When gamma′-Ni3Al in Pm-3m is calculated with GGA-PBE, the magnetic moment is 0.17 μB per atom. When it is measured, the net moment is 0.0563 μB/atom (at a low temperature). When AlB<sub>3</sub>As<sub>4</sub> in P-43m, No. 215 is calculated with DFT-LDA, the electron effective mass is 0.32 electron masses. When Al<sub>4</sub>ZnCdO<sub>8</sub> in F-43m, No. 216 (uniaxial [110] strain of +4.5%, laterally clamped) is calculated with GGA-PBE, the energy relative to the unstrained cell is 18.09 meV/atom and the uniaxial stress, positive in tension is 12.40 GPa. We ran GGA-PBEsol on NiB in P6<sub>3</sub>/mmc, No. 194 (same cell size and shape as RhB) and found that its calculated band gap is 0.00 eV. Experimentally, unstrained NiB (Cmcm) has a band gap of 0 eV (metallic, no gap). When HgAuNi<sub>6</sub> in P-6m2, No. 187 (under biaxial strain of +1.5% in the (11-20) plane) is calculated with GGA-PBEsol, the strain normal to the (11-20) plane is -1.451 %. When HfTaAl3C4 in P-6m2 is calculated with PET-OMat-S (machine-learned potential), the elastic constant C44 is 157.4 GPa. We ran GGA-PBE on double perovskite AlSr<sub>2</sub>SbO<sub>6</sub> (+2.25% uniaxial strain parallel to [110]) and found that its electron effective mass is 0.27 electron masses. We ran GGA-PBE on CoRu<sub>5</sub>NbTa in Immm, No. 71 (-1.5% uniaxial strain parallel to [100]) and found that its lattice constant a is 5.378 Å, its lattice constant b is 5.460 Å, its lattice constant c is 7.786 Å, its density is 12.17 g/cm³, its mean distance to the nearest neighbour is 2.689 Å and its shortest distance from Ta to its first shell of neighbours is 2.689 Å.